DFT results

DFT (PBEsol) run on Ti4RuFe3 (space group I4/mmm), at 8 GPa finished: V/N = 12 Å3/atom
DFT (PBEsol) run on AgSc2CSn (space group P4/mmm, no. 123) finished: V/N = 17 Å3/atom
HSE06+D3(BJ) run on C14H10N2 (space group P2_1/c, no. 14) finished: V/N = 9 Å3/atom; vs experimental value: volume = 9.51 Å³/atom (296 K, diffraction)
r2SCAN+rVV10 run on Nb3MoSe2Te6 (space group P3m1, no. 156), -1% uniaxial strain along [1-100] finished: V/N = 25 Å3/atom
MEAM (force field) run on MnCo7 intermetallic (space group Fm-3m, no. 225), +2% biaxial strain in the (001) plane finished: V/N = 11 Å3/atom
DFT (PBEsol) run on TiNbCo2Cu intermetallic (space group Cmmm, no. 65) finished: V/N = 13 Å3/atom
rVV10 run on V2Re2STe7 (space group P3m1, no. 156) finished: V/N = 26 Å3/atom
DFT (r2SCAN) run on GeZr2C2Sn (space group I-4m2, no. 119) finished: V/N = 19 Å3/atom
hybrid DFT (HSE06) run on hafnium nickel silicide (Hf2NiSi2) (space group C2/m, no. 12) finished: V/N = 16 Å3/atom
r2SCAN+D3(BJ) run on WMo3S2Se6 (space group P-6m2) finished: V/N = 20 Å3/atom
DFT (PBEsol) run on Sc2Ga3 (space group Immm) finished: V/N = 18 Å3/atom
mBEEF run on CaRhFeAsP (space group Imm2, no. 44) finished: V/N = 17 Å3/atom
DFT (r2SCAN) run on Ga3Al2AsNP3 (space group C2221), +1% biaxial strain in the (001) plane finished: V/N = 19 Å3/atom
DFT-LDA run on SC16 AlAs finished: V/N = 20 Å3/atom; vs experimental value: AlAs (F-43m): volume = 22.67 Å³/atom (diffraction)
hybrid DFT (HSE06) run on MgCN2 (space group R-3m), -0.5% biaxial strain in the (11-20) plane finished: V/N = 11 Å3/atom
PET-OMat-S (machine-learned potential) run on CoPt2Fe (space group P4/mmm) finished: V/N = 14 Å3/atom
DFT-LDA run on cesium zinc bismuth arsenide (CsZn4Bi2As) (space group P4/mmm, no. 123) finished: V/N = 25 Å3/atom
MACE-MPA-0 (machine-learned potential) run on AlNi (space group C2/m), +1.5% biaxial strain in the (001) plane finished: V/N = 13 Å3/atom; vs experimental value: unstrained AlNi (Pm-3m): volume = 11.96 Å³/atom (diffraction)
DFT (r2SCAN) run on DyLi2Pb intermetallic (space group Fm-3m, no. 225) finished: V/N = 21 Å3/atom
r2SCAN+D3(BJ) run on CaAt2 (space group P-3m1), +3% biaxial strain in the (0001) plane finished: V/N = 45 Å3/atom
PET-OMAD-S (machine-learned potential) run on Nb4SiC3 (space group P6_3/mmc, no. 194) finished: V/N = 12 Å3/atom
SevenNet-0 (machine-learned potential) run on karrooite (MgTi2O5) (space group Cmcm, no. 63) finished: V/N = 12 Å3/atom; vs experimental value: volume = 11.37 Å³/atom (diffraction)
vdW-DF3-opt2 run on AsOF (space group Pnma) finished: V/N = 15 Å3/atom
r2SCAN+D3(BJ) run on SnH3Cl (space group Cmc21), at 1 GPa finished: V/N = 16 Å3/atom
Stillinger-Weber (force field) run on Hg3TeSe2 (space group Cmc2_1, no. 36), -1% uniaxial strain along [001] finished: V/N = 30 Å3/atom
MACE-MPA-0 (machine-learned potential) run on Ti5Mg2 (space group C2/m) finished: V/N = 18 Å3/atom
DFT (PBEsol) run on Nb2Co2In intermetallic (space group P4/mbm, no. 127) finished: V/N = 15 Å3/atom
DFT (PBEsol) run on Sc5Al3 (space group I4/mcm) finished: V/N = 21 Å3/atom
DFT (PBEsol) run on zirconium manganese gallium silicide (ZrMn6GaSi5) (space group P-6m2, no. 187) finished: V/N = 13 Å3/atom
rev-vdW-DF2 run on Hf3ZrSe3Te5 (space group P3m1, no. 156), at 3 GPa finished: V/N = 26 Å3/atom
DFT (PBEsol) run on rubidium potassium sodium arsenide (RbKNaAs) (space group P6_3mc, no. 186) finished: V/N = 34 Å3/atom
PET-MAD-S 1.6 (machine-learned potential) run on Hf2NbMo3 intermetallic (space group R-3m, no. 166), +2% biaxial strain in the (0001) plane finished: V/N = 19 Å3/atom